1. ordered Sn0.5Si0.5C (R3m), +0.8% biaxial strain in the (0001) plane: GGA-PBEsol strain energy 2.021 meV per atom, average in-plane normal stress (+ tensile, − compressive) 3.160 GPa
2. HgCd5S6 (Cm): PBE+D3 electron effective mass 0.10 m₀
3. Y5Si3 (P63/mcm), -0.5% uniaxial strain along [0001]: DFT-LDA near-Fermi-level density of states (DOS, window half-width ≈ 0.4 eV) 0.682 states/eV per atom
4. ordered W0.5Mo0.5Se2, sheet: HSE06@PBE calculated minimum direct band gap 2.002 eV
5. Au2Th (P6/mmm): MACE-MPA-0 (machine-learned potential) wavenumber of the lowest-lying optical phonon at the Brillouin zone centre (negative if imaginary) 49.44 cm-1
6. ordered PbS0.5Se0.5 (P4/mmm), at 1 GPa: r²SCAN a-axis length 4.276 angstrom, unit-cell edge length c 6.043 angstrom, calculated density 7.897 g/cm³, mean NN distance 3.022 angstrom, shortest center-to-vertex distance in the Se coordination polyhedron 3.022 angstrom, longest Se bond length in the first coordination shell 3.023 angstrom
7. NaScF4 (R-3m), +2.4% uniaxial strain along [0001]: GGA-PBE (remark: doubtful) hole eff. mass (directional harmonic avg.) 3.008 m₀
8. PbSiGe2 (P3m1), -1.5% biaxial strain in the (0001) plane: GGA-PBE atomic volume 26 Å³ per atom
9. AlGaLa2O6 (I4/m): MACE-MPA-0 (machine-learned potential) atomic volume 12 Å³ per atom
10. MgSrLi2P2O8 (P-3): revPBE+D3(BJ) (remark: doubtful) hole eff. mass (directional harmonic avg.) 5.877 m₀
11. NbW (Cmmm), at 3 GPa: GGA-PBE longest Nb bond length in the first coordination shell 2.800 angstrom, relative change in volume ΔV/V0 -1.237 %
12. PtNi2 (Immm), -3% uniaxial strain along [100], other dimensions held: MEAM (force field) strain energy 14.10 meV per atom, uniaxial normal stress (compression negative) -12.98 GPa
13. Pb4Zr2C3Ge3 (P3m1): DFT-LDA (remark: doubtful: it includes the strain energy of another functional's geometry) E_f 0.6 eV/atom
14. P-AuBr, -1.2% biaxial strain in the (001) plane: DFT-LDA electron effective mass 0.62 m₀
15. Zn4SiGe3N8 (P1): PBE+D3(BJ) electron effective mass 0.23 m₀
16. GaTlSe2 (I4/mcm): HSE calculated minimum direct band gap 0.696 eV
17. TlCuO2 (P4/mmm), at 12 GPa, started as P4mm: PBE+D4+U near-Fermi-level density of states (DOS, window half-width ≈ 0.2 eV) 0.298 states/eV per atom, average electron speed at the Fermi level 5.914 10⁵ m/s
18. FeDyBa3S6 (R-3c): GGA-PBE a-axis length 11.95 angstrom, unit-cell edge length c 13.38 angstrom
19. AgCa2Ge (P4/mmm): SevenNet-l3i5 (machine-learned potential) bulk elastic modulus 43 GPa
20. CuScOS (Pmm2): MACE-MPA-0 (machine-learned potential) (remark: without LO-TO splitting) highest-frequency Γ mode without LO–TO splitting 412 cm-1
21. Co9S8 (Fm-3m): LAK near-Fermi-level density of states (DOS, window half-width ≈ 0.4 eV) 0.428 states/eV per atom
22. NaTiNBr (R3m): revPBE atomic volume 17 Å³ per atom
23. Sb2AlAs3 (P3m1): PBE+D3(BJ) (remark: doubtful: it relaxed to a cell whose proportions differ from the given one's by over 8%; without LO-TO splitting) highest-frequency Γ mode without LO–TO splitting 384 cm-1
24. α-ZrSi (Pnma): PET-OMAD-S (machine-learned potential) atomic volume 17 Å³ per atom; vs experiment: volume = 17.41 Å³/atom (diffraction)